Computed values

[a learned potential, on a structure that the potential relaxed and DFT didn't] Lu2Si2HI (Pmmn): equilibrium volume V0 from ML force field relaxation only (no DFT relaxation) = 20.57 Å^3/atom, MLIP formation energy (MLIP-relaxed structure, no DFT relaxation) = -0.790 eV per atom, ΔE_MLIP vs. competing phases (MLIP-relaxed, not DFT-relaxed) = 81 meV atom⁻¹
[r²SCAN+D4] alpha-bismuth monoiodide (C2/m): volume per atom = 41.3 Å^3/atom; vs observed: volume 39.31 Å³/atom (diffraction)
[DFT (r2SCAN)] defect chalcopyrite HgAl2Se4 (I-4): static dielectric constant κ = 11.0
[hybrid DFT (HSE06)] K3Ga4Al5 (I-4m2): theoretical smallest direct gap = 0.34 eV
[DFT (r2SCAN)] Ba2ScSbO6 (Fm-3m): mean refractive index change per unit pressure = -0.63 10⁻³ per GPa, maximum stress-optic coefficient = 2.55 per TPa, maximum M2 (longitudinal acoustic mode) = 0.36 10⁻¹⁵ s³/kg, Brillouin figure (n⁷p²/ρv)_max = 6.5 10⁻⁹ m² s/kg
[a learned potential, on a structure that the potential relaxed and DFT didn't] LiCdIn (Pmma): equilibrium volume V0 from ML force field relaxation only (no DFT relaxation) = 20.17 Å^3/atom, MLIP formation energy (MLIP-relaxed structure, no DFT relaxation) = -0.218 eV per atom, ΔE_MLIP vs. competing phases (MLIP-relaxed, not DFT-relaxed) = 16 meV atom⁻¹
[G0W0@r²SCAN] RbGa3 (I-4m2), start: r²SCAN: lowest direct r2SCAN+G0W0 bandgap = 0.73 eV, Eg,dir − Eg (G0W0 on r2SCAN) = 0.20 eV
[HSE06+D3] RbMg2InCl6 (Fm-3m): theoretical smallest direct gap = 4.81 eV, mass per unit volume = 3.17 g cm⁻³, formation energy ΔEcp relative to the most competing phases = 10 meV atom⁻¹
[GW (G0W0@r²SCAN)] ordered SrHf0.5Zr0.5O3 (P21/c): theoretical bandgap = 6.13 eV
[r²SCAN+rVV10, from the optical spectrum] LiBa2Bi2Sb (I4mm): intraband plasma frequency = 4.92 eV
[r²SCAN+rVV10] Sr7Tl6I2 (I4/mmm), wavelength: 633, thickness: 10: minimum ħω_p over polarizations = 0.71 eV, R(633 nm) = 61 %, quasi-static Q_LSPR (−ε1/ε2) at 633 nm = 0.83, CIELAB lightness = 76, colour coordinate a* = 9, CIE b* = 3
[Pollmann-Büttner model on r²SCAN+rVV10, with the ions' screening] 2H-PbI2 (P-3m1): direct exciton binding energy including phonon screening = 0.0546 eV, exciton radius for the direct transition with phonon screening = 12.7 Å